DFT results

formula  symmetry  system  theory  result  experiment
BaSr2Ru3O9  Cmmm  -4.5% (100) biaxial strain  PBE  density of states within about 0.4 eV of the Fermi level 0.663 states/eV per atom; spin polarisation near the Fermi level -1.28 %; energy relative to the unstrained cell 50.88 meV/atom; mean in-plane stress, positive in tension -13.67 GPa  -
bct C  I4/mmm  -  GFN1-xTB (tight binding)  shear modulus (Hill average) 429.7 GPa; Young's modulus (Hill average) 999.0 GPa; elastic constant C11 1035 GPa; elastic constant C12 230.6 GPa; elastic constant C13 168.9 GPa; elastic constant C33 1239 GPa  C (diamond, Fd-3m): shear modulus 520 GPa, Young's modulus 1141 GPa
GaB3P4  P-43m  -  AM05  Poisson's ratio (Hill average) 0.180; Vickers hardness (empirical estimate) 16.91 GPa; longitudinal speed of sound in a polycrystal 9.163 km/s; transverse speed of sound in a polycrystal 5.722 km/s; elastic Debye temperature 784.0 K  -
RbO3Cl  R3m  +0.8% uniaxial strain along [1-100]  PBE+D3(BJ)  mean electronic relative permittivity 2.299; long-wavelength refractive index (mean over directions) 1.516  unstrained RbO3Cl (R3m): refractive index 1.484 (powder, at 589 nm, along c, grain immersion in white light)
ZnSiN2  R3m  -  LDA  volume 10.2 Å³ per atom  -
Zr3Ag3Au2  Pmm2  -  r2SCAN+D3(BJ)  density of states within about 0.2 eV of the Fermi level 0.549 states/eV per atom  -
InBiS2  P3m1  -  GW (G0W0 from PBE)  computed smallest direct gap 2.388 eV  -
Cd3Al2Sn3C2  P-6m2  3 GPa  PBEsol  volume 20.1 Å³ per atom  -